Calculated properties

formula & symmetry & case & functional & remark & result & experiment \\
\hline
Cu$_{2}$Hg$_{4}$Al$_{2}$TeSe$_{7}$ & Pm, No. 6 & - & r2SCAN & - & ΔE$_{mix}$ vs. Pmn21 CuHg$_{2}$AlTe$_{4}$ and Pmn21 CuHg$_{2}$AlSe$_{4}$ 8.548 meV/atom & - \\
Y$_{8}$ZnAs$_{3}$Te$_{4}$ & R$\bar{3}$m, No. 166 & arsenic-site silicon, 1 out of 6 & LDA & doubtful: it includes the strain energy of another functional's geometry & substitutional energy 1.73 eV & - \\
beta-B$_{3}$Si & - & silicon-site iron (site 1 of 2), 1 out of 8 & r2SCAN+rVV10 & doubtful & calculated largest spacing between adjacent energy levels near the Fermi level 0.403 eV & undoped B3Si (Imma): band gap = 2.0 eV (diffuse reflectance) \\
Rb2TeO2F4 & I4/m & (101) surface, 10.2 Å film & SevenNet-l3i5 (machine-learned potential) & - & E$_{surf}$ 0.11 J m⁻² & - \\
Hf$_{2}$Ni$_{2}$Zn$_{3}$(100) & C2/m, No. 12 & film thickness 8.2 Å & HSE06 & - & D(E) averaged from about 0.2 eV below to about 0.2 eV above E$_{F}$ 0.480 states/eV per atom & - \\
CdIn2S2Se2 & C2 & Te substituting for S, 1 in 10 & r2SCAN-L & doubtful: it includes the strain energy of another functional's geometry & substitutional energy 0.57 eV & - \\
Au$_{6}$AgBi$_{5}$In$_{4}$ & Fmmm, No. 69 & - & PBEsol & - & D(E) averaged from about 0.4 eV below to about 0.4 eV above E$_{F}$ 0.377 states/eV per atom; maximum phonon frequency at Γ (simulation cell) 128.6 cm⁻¹ & - \\
damiaoite (PtIn$_{2}$) & - & - & LDA & - & D(E) averaged from about 0.4 eV below to about 0.4 eV above E$_{F}$ 0.425 states/eV per atom & - \\
MgInSnBi & - & film, in (110) orientation,, roughly 7 angstroms thick, using the ordered phase's crystallographic axes, outermost indium atoms replaced by lead & PBEsol & - & work function 3.95 eV & - \\
alpha-GeS & - & 2D form, 1-layer slab & PBE0@PBE & - & calculated band gap 3.09 eV & GeS (Pnma): band gap = 1.6 eV (nanostructure, 60 layers, absorption edge) \\
Ca$_{8}$Pd$_{6}$CuAg & Fmm2, No. 42 & - & SOGGA & - & calculated band gap 0.00 eV & - \\
Pt2Pd7 & P-31m & - & HISS & - & calculated band gap 0.00 eV & - \\
Zr$_{3}$Zn$_{4}$In$_{2}$(010) & C2/m, No. 12 & film thickness 8.8 Å & HSE06 & - & calculated band gap 0.00 eV & - \\
Ti$_{2}$Nb$_{5}$Mo & I4/mmm, No. 139 & niobium-site hafnium (14-fold site), 1 out of 20 & r2SCAN & - & D(E) averaged from about 0.4 eV below to about 0.4 eV above E$_{F}$ 1.383 states/eV per atom & - \\
RbKCl4 & P-1 & - & GW (G0W0@r2SCAN) & - & calculated band gap 5.37 eV & - \\
Mo$_{2}$PtC(10$\bar{1}$0) & P$\bar{3}$m1, No. 164 & film thickness 5.0 Å & HSE12s & - & calculated band gap 0.00 eV & - \\
GaAl$_{5}$N$_{4}$P$_{2}$ & P3m1, No. 156 & neutral aluminum-on-phosphorus antisite (next to 4 Al), 36-atom cell, μ$_{i}$ = μ$_{i}$(pure element) & r2SCAN+D3(BJ)-ATM & doubtful: it includes the strain energy of another functional's geometry & ΔE$_{f}$ 2.78 eV & - \\
Sn$_{8}$Si$_{7}$C & Cm, No. 8 & neutral interstitial hydrogen, 48-atom cell, μ$_{i}$ = μ$_{i}$(pure element) & N12 & doubtful: it includes the strain energy of another functional's geometry & ΔE$_{f}$ 0.83 eV & - \\
B-V$_{2}$O$_{5}$ & C2/c, No. 15 & vanadium-site ruthenium, 1 out of 8 & BLYP & - & calculated highest occupied to lowest unoccupied eigenvalue gap 0.210 eV & - \\
PdAl & P2$_{1}$3, No. 198 & aluminum-site silicon, 1 out of 16 & r2SCAN & - & unit-cell edge length a 4.858 Å; mean dopant–neighbour distance over the 7 closest atoms 2.562 Å; ΔV$_{atom}$/V$_{atom}$ -0.382 % & - \\
RuNiCuAl$_{3}$ & P3m1, No. 156 & neutral nickel-on-ruthenium antisite, cell size N$_{atoms}$ = 36 & PBEsol & - & D(E) averaged from about 0.4 eV below to about 0.4 eV above E$_{F}$ 0.416 states/eV per atom & - \\
Nb$_{2}$VAu$_{2}$(001) & I4/mmm, No. 139 & film thickness 7.6 Å & HSE06 & doubtful: it includes the strain energy of another functional's geometry & E$_{surf}$ 1.61 J m⁻² & - \\
Sc6O5 & C2/m & - & r2SCAN & - & bulk modulus B$_{0}$ 166 GPa & - \\
Pd$_{4}$Au$_{5}$ & - & film, in (001) orientation,, film thickness ~12 Å, {100}-oriented with respect to the parent cubic axes, Zn in place of the outermost Au & PBEsol & - & nearest-neighbor distance averaged over all atoms 2.725 Å; thickness between the outermost atoms 9.842 Å; nearest-neighbour distance from a substitution site to the rest of the slab 2.659 Å & - \\
Sc$_{4}$IrCo$_{2}$ & R$\bar{3}$m, No. 166 & - & r2SCAN & - & unit-cell edge length a 4.421 Å; lattice parameter c 21.52 Å & - \\
Ag$_{2}$Cr$_{2}$SiS$_{6}$(010) & C2/m, No. 12 & film thickness 5.1 Å & HSE12 & not the ground state & VBM depth below vacuum 5.50 eV & - \\
Cu$_{7}$AuIn & Imm2, No. 44 & - & PET-MAD-S 1.6 (machine-learned potential) & - & formation energy 0.01 eV per atom & - \\
Pb$_{3}$SSe$_{2}$(010) & P2$_{1}$/m, No. 11 & film thickness 6.4 Å & TPSS & - & calculated band gap 0.83 eV & - \\
Ag$_{9}$Cu & P4/mmm, No. 123 & - & MS0 & doubtful: it includes the strain energy of another functional's geometry & formation energy 0.02 eV per atom & - \\
LaAuZn2In & I-4m2 & Mg substituting for In, 1 in 5 & r2SCAN & - & D(E) averaged from about 0.4 eV below to about 0.4 eV above E$_{F}$ 0.617 states/eV per atom & - \\
Cs2LiAlCl6 & Fm-3m & Pb substituting for Al, 1 in 4 & LDA & doubtful: the moment doesn't fit the electron count, so bands are partly filled on this k-mesh & total spin moment per cell 0.729 Bohr magnetons; maximum spin magnetic moment on a single atom 0.147 Bohr magnetons & - \\
Au$_{2}$CuSn$_{3}$(11$\bar{2}$0) & P6$_{3}$22, No. 182 & film thickness 7.4 Å & r2SCAN+D3(BJ) & doubtful & D(E) averaged from about 0.2 eV below to about 0.2 eV above E$_{F}$ 0.568 states/eV per atom & - \\